Computed values

monoclinic Ni₂W₂SiO₁₀ [#9] was studied in r2SCAN+U, where its total magnetic moment per atom equals 0.00 μB/atom.

AgTiNbO5 [Cm] was studied in r²SCAN, where its mass density equals 5.60 g/cc, its decomposition energy ΔEd (compound minus competing phases) equals 66 meV per atom and its cohesive energy equals 6.01 eV atom⁻¹.

spinel ZnAl₂Se₄ was studied in r²SCAN, where its volume equals 21.2 A^3/atom. Experiment gives ZnAl2Se4 (I-4) a volume of 23.58 Å³/atom (diffraction).

Within r2SCAN+U, triclinic magnesium titanium oxide MgTi₃O₄ [#2] is found to have a maximum on-site magnetic moment of 0.88 μB and a magnetization of 0.00 T.

chalcopyrite MnSnAs₂ was studied in r2SCAN+rVV10, where its total magnetic moment per atom equals 0.00 μB/atom.

Within r²SCAN, monoclinic Sr₂RhSe₃F [#11] is found to have a ΔEf of -1.95 eV atom⁻¹.

orthorhombic manganese cobalt phosphide Mn₃CoP₃ [#62] was studied in r2SCAN+rVV10, where its volume equals 12.7 A^3/atom.

Within r2SCAN+rVV10, cubic tantalum palladium selenide TaPd₂Se₄ [#227] is found to have a theoretical energy gap of 0.00 eV.

trigonal platinum indium telluride Pt₂In₂Te₅ [#156] was studied in r2SCAN+rVV10, where its mass density equals 8.78 g/cc, its decomposition energy ΔEd (compound minus competing phases) equals 49 meV per atom, its cohesive energy equals 3.75 eV atom⁻¹ and its D(EF) equals 0.20 per eV per atom.

orthorhombic ordered Zr₀.₅Ti₀.₅AsTe [#47] was studied in r2SCAN+rVV10, where its volume equals 21.5 A^3/atom.

rhombohedral lanthanum tin sulfide La₂SnS [#166] was studied in r2SCAN+rVV10, where its shear modulus μ equals 25 GPa and its modulus of elasticity equals 65 GPa.

Within r²SCAN, cubic cobalt nickel germanide Co₃Ni₂₄Ge₅ [#221] is found to have a bulk elastic modulus of 211 GPa.